PBE gives Ag3AsSe3 (space group R3c) (biaxially strained by -3% in the (0001) plane, cell otherwise fixed) a conduction-band effective mass of 0.32 m_0.

PBE+D3(BJ) predicts that WSeTe (space group P-6m2) has a formation energy per atom of -0.28 eV per atom.

rSCAN predicts that YScAlInN4 (space group Cm) (+1.2% [001] uniaxial strain) has a direction-averaged hole mass m_h (harmonic mean) of 0.712 m_0.

PBEsol gives MgScS2I (space group I-4m2) (-0.75% biaxial strain in the (001) plane) a strain energy of 0.546 meV per atom and an avg. in-plane stress (+ = tension) of -0.413 GPa.

PBE gives K2Mn2O3 (space group P21/c) (biaxially strained by -2.25% in the (100) plane, cell otherwise fixed) a mean nearest-neighbor separation of 2.191 Å, a min. O–1NN distance of 1.996 Å and a maximum distance from O to its first-shell neighbors of 2.121 Å.

PBE predicts that TlLiTi4O8 (space group F-43m) has a ρ_calc of 5.092 g/cc, a mean nearest-neighbor separation of 2.067 Å, a unit-cell edge length a of 8.846 Å and a mean Tl-site bond distance (CN = 4) of 2.303 Å.

PBEsol gives 2H-Si0.5Ge0.5 (-1.5% [1-100] uniaxial strain) a strain energy of 2.373 meV per atom and a uniaxial stress (tension positive) of -2.337 GPa.

PET-OMAD-S (machine-learned potential) gives La2AgZnSb4 (space group P-4m2) (biaxial ε_∥ = -2%, (001) plane) a V/N of 24.8 Å³ per atom.

MACE-MPA-0 (machine-learned potential) gives In4GaP4As (space group Imm2) (remark: without LO-TO splitting) an ω_max(Γ) of 328 1/cm.

PBE+D3(BJ) gives InGaNAs (space group P3m1) an electronic density of states near the Fermi level (within about 0.2 eV) of 0.101 states/eV per atom.

PBE predicts that In2Si2O7 (space group C2/m) has a calculated smallest valence-to-conduction band gap at the same k-point of 3.196 eV.

SevenNet-0 (machine-learned potential) predicts that BaSrRu2O6 (space group Amm2) (remark: without LO-TO splitting) has an ω_max(Γ) of 461 1/cm.

r2SCAN predicts that Ba2ScNbO6 (space group P4/mmm) (+3% uniaxial strain along [110]) has a unit-cell edge length a of 4.164 Å, a unit-cell edge length c of 8.250 Å, a ρ_calc of 5.908 g/cc, a mean nearest-neighbor separation of 2.184 Å, a min. Sc–1NN distance of 2.082 Å and a maximum distance from Sc to its first-shell neighbors of 2.195 Å.

HSE06@PBE gives ordered W0.75Mo0.25O3 (space group P4/mmm) (-3% [001] uniaxial strain) a calculated energy gap of 1.78 eV.

In experiments on TiCl4 (P21/c), the volume is 29.62 Å³/atom (150 K, diffraction). vdW-DF-cx predicts that TiCl4 (space group P2/c) has a V/N of 24.7 Å³ per atom.

PBEsol predicts that Cd2ZnS2Se (space group Imm2) has a unit-cell edge length a of 4.069 Å, a cell length b of 12.16 Å, a unit-cell edge length c of 5.796 Å, a ρ_calc of 5.019 g/cc and a mean nearest-neighbor separation of 2.410 Å.

PBE+U predicts that Y2Ni2Ga2O9 (space group Pbam) has a formation energy per atom of -2.32 eV per atom.

PBEsol gives NbTlAlAs2 (space group P-4m2) a formation energy per atom of -0.05 eV per atom.

PBE gives Ba2Ca3Co9 (space group R3m) a formation energy per atom of 0.22 eV per atom.

Experiment gives CoPt (P4/mmm) at ambient pressure a net moment of 1.2 μB/atom. PBEsol predicts that L10 CoPt (space group P4/mmm) (at 4.5 GPa) has a total magnetic moment per atom of 1.09 μB per atom.

r2SCAN gives HfVO4 (space group Pmc21) (+1% [001] uniaxial strain, lateral dimensions fixed) a total magnetic moment per atom of 0.17 μB per atom.

Measurements on Au (Fm-3m) find a shear modulus of 27 GPa (polycrystal, pure, annealed), a Young's modulus of 80 GPa (fcc, 293 K), a C11 of 192.3 GPa (single crystal, 300 K, adiabatic) and a C12 of 157 GPa (fcc, single crystal, 298 K). PBE predicts that Au (space group Fm-3m) has an electronic density of states near the Fermi level (within about 0.2 eV) of 0.291 states/eV per atom, a Fermi velocity averaged over the Fermi surface of 13.30 10⁵ m/s, an arithmetic mean of the Voigt and Reuss shear moduli of 18.73 GPa, a Hill-averaged Young's modulus of 53.80 GPa, an elastic constant C11 of 155.5 GPa and an elastic constant C12 of 133.5 GPa.

PBE+U predicts that Ba2MgCr3O9 (space group Fmm2) has a unit-cell edge length a of 7.878 Å, a cell length b of 23.45 Å and a unit-cell edge length c of 7.699 Å.

PBE gives LuZrPtAu3 (space group Cm) (P = 8 GPa) a unit-cell edge length a of 9.417 Å, a cell length b of 3.528 Å, a unit-cell edge length c of 7.118 Å, a ρ_calc of 15.92 g/cc, a mean nearest-neighbor separation of 2.833 Å and a min. Pt–1NN distance of 2.763 Å.